DFT results

In experiments on NiWO4 (P2/c), a = 4.599, c = 4.907 Å (monoclinic wolframite, diffraction, on the paper's own axes). revPBE gives NiWO4 [P2/c] an a-axis lattice constant of 4.663 angstrom, a length of lattice vector b of 5.763 angstrom, a unit-cell edge length c of 4.979 angstrom and an angle β between lattice vectors a and c of 90.17 °.
When CoSb2O6 (P42/mnm) is measured, the optical gap is 1.82 eV (powder, UV-visible spectroscopy). r²SCANh predicts that cobalt antimonate [#136] has a calculated smallest valence-to-conduction band separation at the same k-point of 1.42 eV.
r²SCANh gives Al1 Sc2 [#194] a mean atomic volume of 21.3 Å³ per atom.
r2SCAN gives beryllium carbide [#225] a calculated smallest valence-to-conduction band separation at the same k-point of 4.64 eV.
PBE0 predicts that O18 Pb2 Se5 V3 [#62] has an E_form of -1.45 eV atom⁻¹.
When Ba2 In1 Se5 Y1 (Cmc21) is measured, the band gap is 2.31 eV (powder, diffuse reflectance). PBEsol predicts that Ba2 In1 Se5 Y1 [#36] has a calculated smallest valence-to-conduction band separation at the same k-point of 1.08 eV.
When WCl4 (C2/m) is measured, the formation enthalpy is -443 kJ/mol (298 K). HSE06, corrected for spin-orbit coupling predicts that tungsten tetrachloride [#12] has an E_form of -0.89 eV atom⁻¹.
Experiment gives RbCoF3 (Pm-3m) a highest zone-centre phonon of 372.6 cm⁻¹ (infrared reflectivity fit). rVV10 gives RbCoF3 [Pm-3m] (remark: without LO-TO splitting) a highest phonon wavenumber at q = 0 (without LO–TO splitting) of 374 cm^-1.